DFT results

At the EAM (force field) level, ordered W0.6Mo0.4 in Fmmm, #69 (-2% biaxial strain in the (001) plane) shows an energy relative to the unstrained cell of 21.97 meV/atom and a mean in-plane stress, positive in tension of -11.55 GPa.
At the DFT-r2SCAN level, CrB-type CuZr (+1.5% biaxial strain in the (100) plane) shows a theoretical band gap of 0.0 eV.
According to PW91, SnWO5 in I4mm (remark: doubtful: it includes the strain energy of another functional's geometry) has a formation energy of -1.8 eV per atom.
According to DFT-r2SCAN, Ga2AlAs2Sb in Imm2 has a volume of 25 Å³ per atom.
At the GW (G0W0@LDA) level, antifluorite Na2O shows a theoretical band gap of 4.1 eV.
According to PBE+D3(BJ), Al5Sb4As in R3m has a theoretical band gap of 0.5 eV.
At the MACE-MPA-0 (machine-learned potential) level, LiTi3O4 in Cmmm, #65 (at 20 GPa) shows a volume of 9 Å³ per atom.
At the PBE+U level, GdPtCu5 in Pnma, #62 shows a volume of 15 Å³ per atom.
According to DFT-PBE, AuGaTe2 in P4/nmm, #129 (+1.5% biaxial strain in the (001) plane) has a strain normal to the (001) plane of -0.699 %.
According to DFT-r2SCAN, InAlO3 in R3c, #161 (on the lattice of GaAlO3) has a theoretical smallest direct gap of 3.661 eV.
At the DFT (LDA) level, ordered W0.5Mo0.5Te2 in P-6m2, #187 shows a bulk modulus of 46 GPa.
According to PBE+D3(BJ), BP in P-6m2 (started as WC type) has a density of 3.458 g/cm³, a mean distance to the nearest neighbour of 2.159 Å, a lattice constant a of 2.982 Å, a lattice constant c of 2.605 Å and a shortest distance from B to another atom of 2.159 Å. In the lab, BP (F-43m) shows a density of 2.89 g/cm³.
At the SevenNet-l3i5 (machine-learned potential) level, Mg5S2Se2Te in Imm2, #44 shows a volume of 27 Å³ per atom.
At the DFT-r2SCAN level, ZrNb2N3 in P-3m1 (on the lattice of TiNb2N3) shows a density of states within about 0.2 eV of the Fermi level of 0.373 states/eV per atom.
At the DFT-PBE level, AlN (-1.5% biaxial strain in the (0001) plane) shows a theoretical smallest direct gap of 4.359 eV. When unstrained AlN (wurtzite, P63mc) is measured, the band gap is 6.2 eV (300 K, direct).
According to DFT-PBEsol, CoMnP in P-62m, #189 (+1.5% uniaxial strain along [1-100]) has a volume of 11 Å³ per atom. Experiment gives unstrained CoMnP (Pnma) a volume of 11.64 Å³/atom (diffraction).
According to DFT-PBEsol, CsCuO2 in Cmcm, #63 has a longest distance from O to its first shell of neighbours of 1.827 Å.
According to EAM (force field), Ti2NiAl5 in P2, #3 (at 4 GPa) has a volume of 16 Å³ per atom.
According to PET-OMat-S (machine-learned potential), Ge3Hf3N8 in Pm, #6 (remark: without LO-TO splitting) has a highest zone-center phonon frequency of 878 cm⁻¹.
According to PBE+U, Ba2MnCu2O5 in Cmmm has a largest spin moment on one atom of 4.410 μB.
At the vdW-DF-C09 level, In4GaSb2As3 in R3m, #160 shows a formation energy of -0.1 eV per atom.
According to DFT-PBEsol, ordered W0.5Mo0.5O3 in P4/n, #85 (remark: doubtful) has a mean electron effective mass of 0.24 electron masses.
At the HSE06@PBE level, WSSe in P-6m2, #187 shows a theoretical smallest direct gap of 1.527 eV. Measurements on WSSe (alloy, P63/mmc) find an optical gap of 1.77 eV (1 layer, micro-photoluminescence peak).
According to PET-MAD-S 1.6 (machine-learned potential), ordered MgS0.5Se0.5 in P3m1, #156 has a formation energy of -1.6 eV per atom.
At the DFT-r2SCAN level, natroxalate (NaCO2) (remark: doubtful) shows a hole mass (harmonic mean over directions) of 5.465 m_e.
At the HSE06@PBE level, AlBN2 in R3m, #160 shows a theoretical band gap of 4.5 eV.
At the DFT-PBE level, LiBaLaTeO6 in F-43m, #216 (at 4 GPa) (remark: doubtful) shows a hole mass (harmonic mean over directions) of 1.236 m_e.
According to DFT-r2SCAN, ordered Sc0.6In0.4N in I4/mmm, #139 has a theoretical band gap of 0.8 eV.
According to PET-OMat-S (machine-learned potential), Cr2WMoN4 in Cm, #8 has a shear modulus (Hill average) of 190.3 GPa, a Young's modulus (Hill average) of 474.4 GPa, a Poisson's ratio (Hill average) of 0.246, a longitudinal speed of sound in a polycrystal of 7.557 km/s, a transverse speed of sound in a polycrystal of 4.386 km/s and an elastic Debye temperature of 690.9 K.
At the WC+SOC level, TiNbCoAl5 in P4/mmm, #123 shows a density of states within about 0.2 eV of the Fermi level of 0.674 states/eV per atom.
According to DFT-PBE, HfNi2Si2 in I4/mmm, #139 (-0.8% biaxial strain in the (001) plane) has a volume of 14 Å³ per atom.
According to DFT (LDA), a 2D slab of MoO3 (-2% biaxial strain in its plane) has an ionization potential of 8.7 eV.